{"compound": "Ge5C3", "space_group": "P-43m, #215", "method": "PET-OMat-S (machine-learned potential)", "volume per atom [Å³/atom]": 14.7}
{"compound": "InGaAsSb", "space_group": "P3m1, #156", "system": "biaxial ε_∥ = +1.5%, (0001) plane", "method": "r2SCAN", "volume per atom [Å³/atom]": 29.4}
{"compound": "Na2S (sodium sulfide)", "space_group": "P6_3/mmc, #194", "method": "PBEsol+D3(BJ)", "volume per atom [Å³/atom]": 18.4, "experiment": "Na2S (Fm-3m): volume = 23.39 Å³/atom (diffraction)"}
{"compound": "WMoRu6", "space_group": "P-6m2", "system": "-3% biaxial strain in the (11-20) plane", "method": "MACE-MPA-0 (machine-learned potential)", "volume per atom [Å³/atom]": 14.0}
{"compound": "L12 TaRh3", "space_group": "Pm-3m", "method": "PBEsol", "volume per atom [Å³/atom]": 14.2, "experiment": "volume = 14.38 Å³/atom (diffraction)"}
{"compound": "Ba2TiSnO6 (barium titanium tin oxide)", "space_group": "Pmm2, #25", "system": "at p = 6 GPa", "method": "PBE", "volume per atom [Å³/atom]": 13.5}
{"compound": "NaYIr5Cu5", "space_group": "Cmm2", "method": "PBEsol", "volume per atom [Å³/atom]": 15.5}
{"compound": "HgPbSe2 (mercury lead selenide)", "space_group": "P3m1, #156", "method": "PBE+D3(BJ)", "volume per atom [Å³/atom]": 34.4}
{"compound": "Ti2V2AlN3 (titanium vanadium aluminum nitride)", "space_group": "P6_3mc, #186", "system": "at p = 8 GPa", "method": "PBE", "volume per atom [Å³/atom]": 10.5}
{"compound": "rock-salt ZrN", "method": "PBEsol", "volume per atom [Å³/atom]": 11.8, "experiment": "volume = 11.99 Å³/atom (diffraction)"}
{"compound": "NbCrS2Se2", "space_group": "P2/m, #10", "system": "+2.4% uniaxial strain parallel to [010]", "method": "rev-vdW-DF2", "volume per atom [Å³/atom]": 19.8}
{"compound": "Sr2TiRuO6 (strontium titanium ruthenium oxide)", "space_group": "P4/mmm, #123", "method": "r2SCAN", "volume per atom [Å³/atom]": 12.1}
{"compound": "ScSi2TaO8", "space_group": "I-4m2, #119", "method": "MACE-MPA-0+D3(BJ) (machine-learned potential)", "volume per atom [Å³/atom]": 10.6}
{"compound": "ordered Sn0.0625Ge0.0625Si0.875", "space_group": "P-42m, #111", "method": "PET-OMAD-S (machine-learned potential)", "volume per atom [Å³/atom]": 20.9}
{"compound": "rock-salt SnSb", "space_group": "Fm-3m", "method": "PW91", "volume per atom [Å³/atom]": 29.4, "experiment": "volume = 28.79 Å³/atom (diffraction)"}
{"compound": "ordered Hf0.5Ti0.5Se2", "space_group": "Pmmn, #59", "system": "at p = 5 GPa", "method": "CHGNet 0.3.0 (machine-learned potential)", "volume per atom [Å³/atom]": 21.6}